When the point defect Hᵢ in cubic Y₂O₃ in Ia3̄ (net spin 1 μB at charge 0 and 0 μB at charge -1, in a metastable form at charge 0) is calculated with DFT-r2SCAN (remark: one charge is never the lowest (negative U); the host also self-traps holes; such energies were too low in their lab check), the vertical hole photoionization energy of the defect in charge state 0 is 2.53 eV.
When gaseous InMe2(StBu) (name: (tert-butanethiolato)dimethylindium) is calculated with binary-encounter-Bethe (BEB) theory on G0W0 levels//ωB97X-D3(BJ) (remark: this method missed its lab check), the total electron ionization (EI) cross-section maximum is 27.4 Å².
When a lone W adatom on the Pt-alloyed Ta(110) surface, with Pt in 25% of top-layer sites is calculated with r2SCAN+rVV10 (remark: this method missed its lab check on metal adatoms; the added element's arrangement is assumed), the adsorption energy relative to the free atom (negative = bound) is -6.459 eV.
We ran DFT-r2SCAN on Ru-substituting Cu at the [001] symmetric tilt Σ5 (210) grain boundary in CsCl-type RuAl (substituting for Ru 2.8 Å from the boundary plane, one solute atom per 1.19 nm²) (remark: not checked against measurements) and found that its impurity segregation energy with respect to a substitutional lattice site in bulk RuAl (negative if bound) is 0.27 eV.
When the reaction HfCpCl2* → HfCpCl* + Cl* on Hf/N-terminated HfN(100) is calculated with r2SCAN+rVV10//rev-vdW-DF2 (remark: the same calculation in rev-vdW-DF2 missed its lab check), the activation energy from the adsorbed reactant is 0.44 eV.
We ran DFT-PBEsol on PtCoO₂ in R3̄m (delafossite structure) and found that its lattice parameter along the a axis is 2.810 angstrom and its c-axis length is 17.712 angstrom. In the lab, it shows a = 2.823, c = 17.808 Å (delafossite, hexagonal setting, powder XRD).
When the point defect Mg_{Al} in rhombohedral LaAlO₃ in R3̄c (net spin 3 μB at charge +2 and 2 μB at charge +1) is calculated with DFT-HSE06, the ΔQ (+2/+1) is 2.74 amu^½ Å and the largest single-atom relaxation between charge states +2 and +1 is 0.17 angstrom.
When a C atom (bonded to 2 H, N and C) of intact adsorbed BuNH2 on hydroxylated anatase TiO₂(001) surface (4.7 terminal OH/nm²) (coverage 0.78 per nm²) is calculated with r2SCAN ΔSCF on r2SCAN+rVV10 geometries (remark: the real surface's full reconstruction is left out; at best metastable, as a reacted form is lower), the BE(C 1s) relative to E_vac of the surface prior to adsorption (single-line experimental calibration) is 291.42 eV.
When the reaction CH3CH2I* → CH2CH2I* + H* on Mo(110) precovered with 1.7 PhEt per nm² (1.75 nm² cell, PhEt: ethylbenzene) is calculated with optB88-vdW//rev-vdW-DF2 (remark: the same calculation in rev-vdW-DF2 missed its lab check on clean surfaces' barriers; the layer rearranges into a higher form than its reference, and a lower one may exist; the search may have missed a lower arrangement of the layer; the clean surface's value is doubtful; the saddle is mainly another motion than the bond's breaking; a reactant or product has no intact minimum; the clean surface's cell may differ in width; further bonds break past the saddle), the transition-state destabilisation relative to the clean surface, both energies referenced to the gas (positive = less stable) is 0.27 eV.
We ran PBE0-D3(BJ)/SMD//B3LYP-D4 on the aqueous cleavage of the Si-O bond of Si(OSi(OH)3)F2-OSi(OH)3 (a cluster model of SiO2) by HF2⁻ (3 further explicit waters, etchant at 1 mol/L, associative path) (remark: this method missed its lab check) and found that its Gibbs free energy barrier at 25 °C (largest rise from the reactants or any preceding minimum) is 37.0 kJ mol⁻¹ and its common logarithm of the transition-state theory (TST) rate per bond per second in 1 molar etchant at 25 °C is 6.3.
We ran DFT-r2SCAN on Clᵢ migration in θ-Al₂O₃ in C2/m (path: the lowest for long-range travel along one line, charge +1) (remark: a rival form or path lies close; not checked against measurements) and found that its migration barrier at a hydrostatic volumetric strain of -1.5% is 0.226 eV, its migration barrier at a hydrostatic volumetric strain of +1.5% is 0.263 eV, its activation energy for migration under -2% biaxial strain in the (001) plane is 0.103 eV, its activation energy for migration under +2% biaxial strain in the (001) plane is 0.241 eV, its activation energy for migration with uniaxial stress along [100] giving -1% strain is 0.332 eV and its activation energy for migration with uniaxial stress along [100] giving +1% strain is 0.152 eV.
We ran CCSD(T)//ωB97X-D3(BJ) on the gas-phase dissociative electron attachment e⁻ + Fe(CO)3(N2) → Fe(CO)3⁻ + N2 (remark: not checked against measurements; some of this molecule's thresholds have a large triples correction; spin-contaminated; a ground state's spin is unsure) and found that its thermodynamic threshold energy at 0 K is -0.94 eV.
We ran r2SCAN+rVV10//rev-vdW-DF2 on Si₂Cl₆/Si-terminated Mo₃Si(110) with an F precoverage of 14.8 nm⁻² (1.35 nm² cell) (remark: the same calculation in rev-vdW-DF2 missed its lab check on clean surfaces; the surface itself rearranges; the layer rearranges into a lower form than its reference; may include a further rebuilding of the surface) and found that its energy of adsorption (negative = exothermic) is -0.47 eV.
When interstitial O near the interface of orthorhombic HfO2(100) on amorphous SiO2 (0.1 Å into the orthorhombic HfO2 from interface 1, bonded to 1 Hf + 1 O at charge +1, bonded to 1 Hf + 1 Si at charge -2) is calculated with DFT-HSE06 (remark: one site in one model; this method missed its lab check), the trap energy ET − EV for the 0/-2 transition, with respect to the a-SiO₂ valence band is 2.73 eV and the separation between the amorphous SiO₂ conduction-band edge and the 0/-2 trap level, EC − Et is 4.74 eV.
We ran r2SCAN ΔSCF on r2SCAN+rVV10 geometries on a surface N atom (bonded to 5 Ti, and to W of the adsorbate; level with the adsorbate-free surface's top heavy atom) beside the adsorbed product of the step W(NtBu)2(NMe2)2 → W(NtBu)2(NMe2)* + NMe2* on bare TiN(100) (coverage 0.86 per nm²) (remark: its lab check passed, but had no case like this; the product may have lower forms) and found that its N 1s binding energy (referenced to the Fermi level, calibrated to one measured line) is 397.72 eV, its N 1s binding energy shift relative to the substrate peak is 0.50 eV, its ΔBE_initial(N 1s) vs. substrate peak is 0.49 eV and its core-hole screening contribution to the N 1s BE shift relative to the substrate signal is 0.01 eV.
We ran harmonic transition-state theory on optB88-vdW//rev-vdW-DF2 on the elementary step AlH₂* → AlH* + H* on the Al/Cu-terminated θ-CuAl₂(101) surface (remark: the same calculation in rev-vdW-DF2 missed its lab check on barriers) and found that its log10 of the forward rate constant in s⁻¹ at 200 °C is 9.3, its log10 of the forward rate constant in s⁻¹ at 300 °C is 10.0, its log10 of the forward rate constant in s⁻¹ at 400 °C is 10.4 and its log10 of the backward rate constant in site⁻¹ s⁻¹ at 300 °C and unit coverages is 9.5.
When the point defect Re_{Ga} in GaP (in its lowest form at each charge) is calculated with DD-r2SCAN (remark: not checked against measurements), the (+1/0) thermodynamic transition level above the valence band edge is 0.41 eV, the pressure coefficient of ε(+1/0) − EV is -15 meV/GPa and the shift per unit pressure of the (+1/0) trap depth measured from the conduction band edge, EC − ET is -3 meV/GPa.
We ran DFT-r2SCAN on an O atom (bonded to 1 In and 2 Ga; 3.60 Å from the defect) at an O vacancy (charge 0; the missing O was bonded to 1 In and 2 Ga; nearest metals Ga at 1.6 Å, Ga at 1.6 Å, In at 2.3 Å, Ga at 3.5 Å and Ga at 3.8 Å) in In-Ga-Zn oxide (amorphous, 2:3:1 metal atomic ratio) (remark: not checked against measurements; a learned potential made the glass; with the core hole its sign may differ) and found that its initial-state ΔBE(O 1s) vs. the O mean in the defect-free film is -0.21 eV and its initial-state O 1s core-level binding energy shift relative to the same atom in the defect-free structure is 0.01 eV.
We ran r2SCAN+rVV10 on (001)-oriented polar orthorhombic Hf₀.₅Zr₀.₅O₂ (space group Pca2_1) between short-circuited oxygen-terminated RuO₂(100) electrodes (8 cation planes thick, ordered alloy, rutile RuO2 strained to fit the film, abrupt single-domain model, polarization counted from cubic fluorite, with 1 O removed for each outermost cation at its top interface, polarized toward the top interface) (remark: not checked against measurements; an electrode reconstructed) and found that its out-of-plane polarization at the film center normalized to the bulk value is 77 %.
We ran DFT-r2SCAN on Co-substituted ZnO in the zinc blende structure, with a Co cation site fraction of 8.33% (stress-free, one quasi-random Zn44Co4O48 cell) (remark: not checked against measurements; a structure has almost no gap, so the k-mesh may be too coarse; an electronic state is unsure) and found that its energy relative to the wurtzite phase is 16.9 meV per formula unit.
We ran HSE06-D3(BJ)//r2SCAN+rVV10 on the reaction O-SiH(NMe2)2* + OH → O-SiH(NMe2)(OH)* + NMe2 (ligand's substitution by a radical; following O-H* + SiH(NMe2)3 → O-SiH(NMe2)2* + HNMe2; the grafted Si is bonded to one O of the surface) on α-cristobalite SiO₂(101) with a single-silanol density of 4.9 nm⁻² (1.63 nm² cell) (remark: not checked against measurements) and found that its energy of reaction ΔEr (reactants and products both separated) is -1.43 eV, its overall reaction energy at the most favourable site found (isolated reactants → isolated products) is -1.51 eV, its reaction energy from isolated reactants to adsorbed products (before desorption) is -2.17 eV and its desorption energy of the gas-phase product is 0.74 eV.
When an O atom (bonded to 3 In and 1 Ga; 3.99 Å from the defect) at an O vacancy (charge 0; the missing O was bonded to 4 In; nearest metals In at 1.8 Å, In at 1.9 Å, In at 2.4 Å, In at 2.5 Å and Ga at 3.5 Å) in amorphous InGaO_x (In/Ga = 2/1) is calculated with DFT-r2SCAN (remark: such values missed their lab check; a learned potential made the glass), the ¹⁷O C_Q is -2.98 MHz and the asymmetry parameter of the nuclear quadrupole interaction is 0.32.
We ran harmonic transition-state theory on rev-vdW-DF2 on the reaction Ru(EtCp)2* + O* → Ru(cyclo[C(CHCH3)CHCHCHCH])(EtCp)* + OH* on Ru(0001) (remark: this method missed its lab check on barriers; an adsorbate's ring lies on the surface, and has nearly left its metal; no saddle, and the path may rise further) and found that its log10 of the backward rate constant in site⁻¹ s⁻¹ at 300 °C and unit coverages is -10.5.
When Li on Mg's site next to a vacancy of Mg in MgO in Fm-3m (charge -1, spin 1, about C2v symmetry, nucleus: O with 6 Mg at 2.09 to 2.15 Å, 2.89 Å from the atom with the most spin, mean of 2 alike) is calculated with DD-PBE0 on HSE06 geometries, the ¹⁷O isotropic hyperfine coupling constant is -2.50 MHz, the uniaxial hyperfine constant b of the oxygen-17 nucleus (A∥ = a + 2b) is -2.89 MHz, the eQV_zz/h at the ¹⁷O nucleus is -0.75 MHz and the Voronoi atomic spin population ρ is 0.030 electrons.
When a C atom (bonded to 3 H and C, and to Ti of the surface) of intact adsorbed Ta(NtBu)(NEt2)3 on clean C54-TiSi₂(001) slab (coverage 0.64 per nm²) is calculated with PBEsol ΔSCF on r2SCAN+rVV10 geometries (remark: its lab check passed, but had no case like this; the thin slab distorts; the surface is metastable, as it has a lower form; partly dissociated, with a bond stretched by over 18%; at best metastable, as a reacted form is lower; a bond of the surface opens), the C 1s binding energy (referenced to the Fermi level, calibrated to one measured line) is 285.05 eV.
When Co on Zn's site in wurtzite ZnO in P63mc (neutral, 3 unpaired electrons) is calculated with DFT-r2SCAN, the d(Co–O) for the 3 closest O atoms is 1.97 angstrom, the radial force constant kr between Co and each of its 3 nearest O neighbours is 6.2 eV/Å², the 4th shortest Co–O interatomic distance is 1.98 angstrom and the k_stretch(Co–O) for the 4th nearest O is 5.6 eV/Å².
When gaseous Fe(cod) (name: (1,5-cyclooctadiene)iron) is calculated with r2SCAN-D4//ωB97X-D3(BJ) (remark: not checked against measurements), the vertical IE is 5.64 eV and the adiabatic ionization energy is 5.58 eV.
When the etch step (*Br)(*O)2ZnBr → the surface without it + ZnBr2(g) (ZnBr2 leaving; once the site has reacted with 2 HBr) on InGaZnO₄ (amorphous, clean surface) (at the Zn that starts bonded to O at 1.92, O at 2.03, Br at 2.33 and Br at 2.63 Å, whose 1.92 Å bond breaks, whose 2.03 Å bond breaks, 1.16 nm² cell) is calculated with HSE06-D3(BJ)//r2SCAN+rVV10 (remark: not checked against measurements; a higher saddle may lie on the way; it's only for a move to another site; one patch of a glass that a learned potential made; other bonds change too; the saddle covers only part of the step; the saddle may be that of another motion), the activation barrier is 0.95 eV, the reverse barrier from the adsorbed products is 0.43 eV and the max(E_later − E_earlier) over all pairs of states on the reaction pathway, desorption included is 2.23 eV.
When Cl-substituted α-Ga₂O₃ (R-3c, 1.04% Cl on the O site, 6.5×10²⁰ cm⁻³) (periodic array of neutral dopants, at the undoped r2SCAN lattice, no spin-orbit coupling) is calculated with LAK on r2SCAN geometries (remark: not checked against measurements), the EF − EC (undoped host with the same number of electrons in jellium) is 0.865 eV.
When an In atom (bonded to 5 O; 2.47 Å from the defect) at an O vacancy (charge +2; the missing O was bonded to 2 In, 1 Ga and 1 Zn; nearest metals Ga at 1.6 Å, Zn at 1.9 Å, In at 2.5 Å, In at 2.7 Å and In at 3.3 Å) in In-Ga-Zn oxide (amorphous, 2:1:2 metal atomic ratio) is calculated with LAK on r2SCAN geometries (remark: such values missed their lab check, which had only other elements; a learned potential made the glass; includes a lasting rearrangement of the glass), the ¹¹⁵In quadrupole coupling C_Q (eQV_zz/h) is 136 MHz.
When the etch step (*Si)(*SiH)2Si• + CCl4(g) → (*Si)(*SiH)2SiCl + CCl3(g) (the dangling bond taking Cl from CCl4) on Si(110) with a monolayer of H (one on each outermost Si atom) (1.25 nm² cell) is calculated with r2SCAN+rVV10 (remark: not checked against measurements), the energy change on adsorption of the intact reactant (negative if bound) is -0.35 eV, the energy of reaction for infinitely separated reactants and products is -1.42 eV, the reaction energy from separated reactants to adsorbed products is -1.71 eV and the desorption energy of the gas-phase product is 0.29 eV.
When the reaction HCl(g) → HCl(surface, split or whole) on β-Si3N4(10-10) with 4.5 NH2 and 4.5 NH per nm², after adsorbing 1.5 HCl per nm² (1.32 nm² cell) is calculated with RPBE//r2SCAN+rVV10 (remark: not checked against measurements), the mean energy change of the reaction on going from zero to this coverage is -0.91 eV and the coverage-averaged reaction energy, 0.8 nm⁻² → this coverage is -0.82 eV.